Computed values

GGA-PBEsol run on BaSrPb2O6 [Imm2] finished: volume = 15 Å^3/atom
optB88-vdW run on RhZr2Mg [P4mm], +1.5% uniaxial deformation along [110] finished: volume = 20 Å^3/atom
MS1 run on NbTaC [Fmmm] finished: volume = 13 Å^3/atom
MACE-MPA-0+D3(BJ) (machine-learned potential) run on CdMgS2 [P-4m2] finished: volume = 24 Å^3/atom
PET-MAD-S 1.6 (machine-learned potential) run on rhombohedral lanthanum aluminate finished: volume = 11 Å^3/atom [experiment: volume 10.85 Å³/atom (diffraction)]
vdW-DF3-opt2 run on Sr2GeO4 (strontium orthogermanate) [P21/c] finished: volume = 15 Å^3/atom
GGA-PBEsol run on In2Pd [Fm-3m] finished: volume = 21 Å^3/atom
vdW-DF-cx run on Zn3MgSe2Te2 [P3m1] finished: volume = 27 Å^3/atom
MS0 run on GaAl4N3O3 [Pmm2] finished: volume = 12 Å^3/atom
SevenNet-0 (machine-learned potential) run on 6H-silicon carbide, biaxially strained by +3% in the (11-20) plane finished: volume = 11 Å^3/atom [experiment: unstrained SiC (6-layer polytype, P63mc): volume 10.36 Å³/atom (diffraction)]
GGA-PBEsol run on L12 Ir3Ta [Pm-3m], P = 4 GPa finished: volume = 15 Å^3/atom [experiment: Ir3Ta (Pm-3m) at ambient pressure: volume 14.67 Å³/atom (diffraction)]
PET-MAD-S 1.6 (machine-learned potential) run on Al5Ti3 [Pmm2] finished: volume = 16 Å^3/atom
HISS run on Mo9W2Nb [Immm], biaxially strained by -0.75% in the (010) plane finished: volume = 15 Å^3/atom
HSE run on ZnCdTe2 [Pmm2], biaxially strained by +2% in the (001) plane finished: volume = 33 Å^3/atom
r2SCAN-L run on TiO2 (titanium dioxide) [Ibam] (remark: doubtful: it relaxed to a cell whose proportions differ from the given one's by over 8%) finished: volume = 17 Å^3/atom [experiment: TiO2 (P42/mnm): volume 10.38 Å³/atom (diffraction)]
AM05 run on Mg2YAs2 [P-3m1] finished: volume = 22 Å^3/atom